First-principles data

PBE run on GeSiCSn in P3m1, pressurized to 8 GPa (remark: doubtful: the average over energy may be far from the value at the Fermi level itself, and can even change the other way) finished: density of states N(E) averaged over approximately E_F ± 0.4 eV = 0.197 states/eV per atom
PBEsol run on HfY2SiO7 in Cm finished: atomic volume = 14.4 A^3/atom
PBE+D3(BJ) run on Mo2W2SSe7 in P3m1, (0001) in-plane biaxial strain of -1% finished: m_e* = 0.52 m0
LDA run on CdSnSe2 in P4mm finished: density of states N(E) averaged over approximately E_F ± 0.2 eV = 0.304 states/eV per atom, average Fermi velocity = 3.822 10⁵ m/s
LDA run on Li2SrTa2S7 in I4/mmm (remark: doubtful) finished: density of states N(E) averaged over approximately E_F ± 0.4 eV = 0.179 states/eV per atom
PET-OMat-S (machine-learned potential) run on BaTaInSi2 in Cmmm finished: ΔE_f = -0.02 eV atom⁻¹
PBEsol run on AlGa2As3 in Imm2, under biaxial strain of +2% in the (001) plane, other dimensions fixed finished: theoretical minimum direct band gap = 0.545 eV
HSE06 run on CrZr3N4 in C2/m, pressurized to 10 GPa finished: net spin moment = 0.00 μB per atom
PBEsol run on TiWO4 in Cmmm, (100) in-plane biaxial strain of -1.5% finished: ε_zz (z normal to the (100) plane) = 0.570 %
PBEsol run on YSc2InN4 in I4/mmm, +2.25% uniaxial strain along [100], other dimensions held (remark: without LO-TO splitting) finished: highest-frequency Γ mode without LO–TO splitting = 535 cm-1
PET-OMat-S+D3(BJ) (machine-learned potential) run on Na5H7Se4O18 in P-1, under biaxial strain of +2.4% in the (010) plane, other dimensions fixed finished: elastic strain energy = 3.156 meV/atom, mean biaxial stress (tension positive) = 1.609 GPa
HSEsol run on ordered W0.5Mo0.5S2, ultrathin sheet (remark: doubtful: the step to a band edge, which was taken from another method's bands, may not hold here) finished: theoretical bandgap = 0.32 eV
PBEsol+D3(BJ) run on HgZnS2 in Cm, +0.75% biaxial strain in the (010) plane finished: atomic volume = 22.0 A^3/atom
PET-OMat-S (machine-learned potential) run on PtLiF6 in R-3, (0001) in-plane biaxial strain of +1.5% finished: atomic volume = 13.6 A^3/atom
LDA run on Al2PAs in R3m finished: atomic volume = 21.4 A^3/atom
PET-OMat-S (machine-learned potential) run on tetragonal beryllium sulphate finished: atomic volume = 12.3 A^3/atom; vs lab value: volume 11.59 Å³/atom (diffraction)